1. bcc barium metal: GGA-PBEsol volume 58.1 Å³/atom [expt.: volume 62.50 Å³/atom (5 K, diffraction)]
2. hafnium tantalum carbide (HfTa₂C₃) in P3̄m1: GGA-PBE volume 11.4 Å³/atom
3. sodium zinc arsenide (NaZnAs) in P4/nmm: PET-OMAD-S+D3(BJ) (machine-learned potential) volume 18.8 Å³/atom
4. AuCu3-type In₃Y in Pm3̄m, at 6 GPa: PET-OMAD-S (machine-learned potential) volume 21.9 Å³/atom [expt.: In3Y (Pm-3m) at ambient pressure: volume 24.33 Å³/atom (diffraction)]
5. 2H-silicon carbide, at 4 GPa: GFN1-xTB (tight binding) volume 11.1 Å³/atom [expt.: SiC (P63mc) at ambient pressure: volume 10.34 Å³/atom (diffraction)]
6. fergusonite LaNbO4 in C2/c: r²SCAN volume 13.9 Å³/atom [expt.: volume 13.85 Å³/atom (diffraction)]
7. Sr-Cd compound SrCd in Pm3̄m: RPBE volume 33.1 Å³/atom [expt.: volume 32.07 Å³/atom (diffraction)]
8. sphalerite zinc(II) selenide, ε_biax = +2% in the (111) plane: PET-OMat-S (machine-learned potential) volume 24.3 Å³/atom [expt.: unstrained ZnSe (F-43m): volume 22.76 Å³/atom (diffraction)]
9. PbFCl-type lanthanum fluoride sulfide, ε_biax = -1.5% in the (001) plane: PET-MAD-S 1.6 (machine-learned potential) volume 18.8 Å³/atom [expt.: unstrained LaSF (P4/nmm): volume 18.96 Å³/atom (diffraction)]
10. β-cristobalite-type germania in I4̄2d: PBEsol+D3 volume 15.0 Å³/atom [expt.: GeO2 (P42/mnm): volume 9.21 Å³/atom (diffraction)]
11. beryllium (Be) in P6₃/mmc: GGA-PBEsol volume 7.9 Å³/atom [expt.: volume 8.11 Å³/atom (diffraction)]
12. copper aluminum rhodium oxide (Cu₃AlRh₂O₆) in C2/m: DFT-LDA volume 10.7 Å³/atom
13. rock-salt gallium(II) telluride: PBE+D3(BJ) volume 25.0 Å³/atom [expt.: GaTe (C2/m): volume 29.94 Å³/atom (diffraction)]
14. bcc tantalum metal: GGA-PBE volume 18.3 Å³/atom [expt.: volume 18.01 Å³/atom (diffraction)]
15. hafnium vanadium boride (HfV₂B₆) in R3̄m: PET-OMAD-S (machine-learned potential) volume 8.4 Å³/atom
16. GeSiC₂ in P4̄m2, ε_biax = +1% in the (100) plane: GFN1-xTB (tight binding) volume 11.9 Å³/atom